1. LuZrPtAu3 (Cm, No. 8), at 8 GPa: DFT (PBE) volume 18.3 Å^3/atom
2. Pb9Si7 (Cm, No. 8): LAK calculated band-gap energy 0.00 eV
3. ZrSe2, ultrathin sheet, fixed SnSe2 cell: HSEsol electron affinity (EA) 4.97 eV
4. Hf3ZrN2 (Amm2, No. 38), uniaxially strained by -1.2% along [001]: DFT (PBEsol) maximum first-shell bond length around hafnium 2.233 Å, average transverse strain 0.279 %
5. BeHg2Zn2O5 (C2/m, No. 12): MACE-MPA-0 (machine-learned potential) lowest zone-center optical phonon frequency (negative if imaginary) -548.8 cm-1
6. MnFe3Ni12 (P4/mmm, No. 123), -1.6% (001) biaxial strain: DFT (PBEsol) magnetic moment 1.19 μ_B/atom
7. SnSi3C2Ge2 (P3m1, No. 156), +1% (0001) biaxial strain: DFT-LDA volume 16.7 Å^3/atom
8. 4H-GeC (P63mc), -2% biaxial strain in the (0001) plane: MACE-MPA-0 (machine-learned potential) (remark: without LO-TO splitting) top zone-centre optical mode 703 cm-1
9. Ca2ScTaO6 (I4/m, No. 87): DFT (PBE) volume 12.7 Å^3/atom
10. Sc5YN6 (C2/m, No. 12): PET-MAD-S 1.6 (machine-learned potential) lowest zone-center optical phonon frequency (negative if imaginary) 172.1 cm-1
11. LaCu2Ge2 (I4/mmm, No. 139): SCAN (remark: doubtful: it includes the strain energy of another functional's geometry) E_f -0.65 eV atom⁻¹
12. La2Ag4ZnPb (R-3m, No. 166): DFT-LDA volume 21.5 Å^3/atom
13. Cd2Zn2Se2TeS (P3, No. 143): Stillinger-Weber (force field) isotropic shear modulus μ (Hill approximation) 31.85 GPa, Young's modulus (Voigt–Reuss–Hill average) 82.04 GPa, maximum phonon frequency at Γ (simulation cell) 414.0 cm-1, relative energy vs. P3m1 ordering -18.46 meV per atom
14. MnPtAgGe (F-43m, No. 216): SCAN average DOS within approximately ±0.2 eV of the Fermi level 0.322 states/eV per atom, avg. Fermi velocity v_F 7.077 10⁵ m/s, spin polarization P close to the Fermi level -4.11 %, highest spin moment of any atom 4.093 μ_B
15. BaPd2PAs (P4/mmm, No. 123), +2% (001) biaxial strain: MACE-MPA-0 (machine-learned potential) total energy per atom referenced to zero strain 4.064 meV per atom, avg. in-plane stress (+ = tension) 1.472 GPa
16. HfTiN2 (P4/mmm, No. 123): MACE-MPA-0 (machine-learned potential) E_f -1.78 eV atom⁻¹
17. Pt3SSe5 (P3m1), -1% uniaxial strain along [11-20]: PBE+D3(BJ) average transverse strain 0.404 %
18. Cr2Te3 (R-3, No. 148): PET-OMat-S (machine-learned potential) lowest zone-center optical phonon frequency (negative if imaginary) 77.14 cm-1
19. LiZnPSe4 (I-4, No. 82), fixed LiZnPS4 cell: HSE06 hybrid DFT calculated minimum direct band gap 2.651 eV
20. CaSrTi2O6 (P4mm): DFT (PBE) (remark: doubtful) reciprocal of the direction-averaged inverse hole effective mass 1.458 m₀
21. rhombohedral YOF (R-3m, No. 166), -2.4% (0001) biaxial strain: DFT (PBE) CBM effective mass 1.31 m₀
22. alpha-Li3N: PET-MAD-S 1.6 (machine-learned potential) volume 10.9 Å^3/atom [experiment: volume 11.36 Å³/atom (diffraction)]
23. Hf2ZrC3 (Cmcm, No. 63): DFT (PBE) maximum first-shell bond length around carbon 2.348 Å
24. ZnAl6SiN8 (Pm, No. 6), -1.5% (010) biaxial strain: DFT (PBE) total (electronic + ionic) dielectric constant 9.1
25. MoCoNi2 (F-43m, No. 216): SevenNet-l3i5 (machine-learned potential) E_f 0.03 eV atom⁻¹
26. Pb2SbBr (P4/mmm, No. 123), fixed Pb2SbCl cell: DFT (PBE) (remark: doubtful) avg. Fermi velocity v_F 6.003 10⁵ m/s
27. Ga6PAs3Sb2 (Cm, No. 8): PET-OMAD-S (machine-learned potential) volume 20.4 Å^3/atom
28. RhCo4Ni (Cm, No. 8): PET-OMat-S (machine-learned potential) E_f 0.02 eV atom⁻¹
29. Cs2In2Br3Cl3 (Fmm2): DFT (PBEsol) E_f -1.42 eV atom⁻¹
30. RhCo2Ag (P3m1, No. 156): DFT (PBE) magnetic moment 0.98 μ_B/atom
31. rock-salt LiBr (Fm-3m): DFT (PBEsol) calculated minimum direct band gap 4.986 eV [experiment: band gap 7.6 eV (NaCl structure)]
32. ScGaN2 (P3m1), +4.5% biaxial strain in the (11-20) plane: DFT-LDA CBM effective mass 0.21 m₀